DFT results

| Crystal | Symmetry | Method | Volume [Å³ per atom] | lab value |
|---|---|---|---|---|
| F3 Li1 Pb1 | R3c, rhombohedral | DFT-PBE | 13.4 | - |
| Fe2 Ru1 V1 | P4mm, tetragonal | DFT-r2SCAN | 12.7 | - |
| In1 Na1 S4 Zn2 | P3̄m1, trigonal | DFT-r2SCAN | 20.4 | - |
| Bi3 Ce2 Li2 | R3̄m, rhombohedral | DFT-PBE | 30.3 | - |
| Au2 Li1 S4 Ta1 | P2/m, monoclinic | HSE06+D3 | 19.1 | - |
| Ba1 Rh4 Sb12 | Im3̄, cubic | DFT-r2SCAN | 24.6 | - |
| Li2TiGeO5 | P4/nmm | r2SCAN+rVV10 | 10.6 | - |
| Fe2Co4BeAs | P4/mmm | DFT-r2SCAN | 10.8 | - |
| Cu2 Ho1 In1 Pd2 | P4̄m2, tetragonal | DFT-r2SCAN | 16.6 | - |
| ordered Cs₀.₅Li₀.₅N₃ | P4/m, tetragonal | DFT-r2SCAN | 19.1 | - |
| Co1 La2 Sn4 | Amm2, orthorhombic | DFT-r2SCAN | 26.6 | - |
| Co1 Cs1 F4 | P4/mbm, tetragonal | r2SCAN+U | 16.2 | Co1 Cs1 F4 (I-4c2): volume 16.57 Å³/atom (diffraction) |
| Ag1 O6 Os1 U1 | P2₁, monoclinic | r2SCAN+U | 13.8 | - |
| Pt2 Se3 Tl1 | P3̄m1, trigonal | vdW-DF-cx | 22.6 | - |
| Cu2O | Pn-3m | DFT-HSE06 | 13.1 | volume 12.97 Å³/atom (diffraction) |
| Cl3 Li4 Nb1 S2 | R3̄m, rhombohedral | r2SCAN+rVV10 | 15.8 | - |
| Mg6CoO8 | Fm-3m | DFT-r2SCAN | 9.7 | - |
| Ag1 Ge1 I3 | P3m1, trigonal | r2SCAN+D4 | 35.8 | - |
| As2 C1 Li2 Th2 | R3̄m, rhombohedral | DFT-r2SCAN | 21.0 | - |
| As4 Ba1 Gd1 Th2 | Imma, orthorhombic | r2SCAN+rVV10 | 28.6 | - |
| Cr4 Ge1 Mn1 Se8 | F4̄3m, cubic | DFT-r2SCAN | 22.2 | - |
| ordered Zr₁.₅Ti₁.₅PS₂ | P3m1, trigonal | DFT-r2SCAN | 16.8 | - |
| Cl8 O4 W3 | P1, triclinic | DFT-r2SCAN | 23.4 | - |
| NaSb3O8 | I222 | DFT-r2SCAN | 11.8 | - |
| Hf2 O6 Te1 | P2₁/c, monoclinic | DFT-r2SCAN | 12.5 | - |
| Ag1 Sn1 | P6₃/mmc, hexagonal | DFT-r2SCAN | 23.1 | - |
| CeIr5 | P6/mmm | DFT-PBE | 17.7 | volume 17.43 Å³/atom (diffraction) |
| Ca1 Pt1 | Pnma, orthorhombic | DFT-r2SCAN | 22.8 | - |
| Nb1 Se1 Te1 | P3m1, trigonal | r2SCAN+D4 | 24.8 | - |
| Cs1 F6 Ne2 P1 | Fm3̄m, cubic | r2SCAN0 | 19.3 | - |
| Br5 Fr2 In1 | P4/mmm, tetragonal | r2SCAN+rVV10 | 40.7 | - |
| Cs2NiO2 | R-3m | DFT-r2SCAN | 32.1 | - |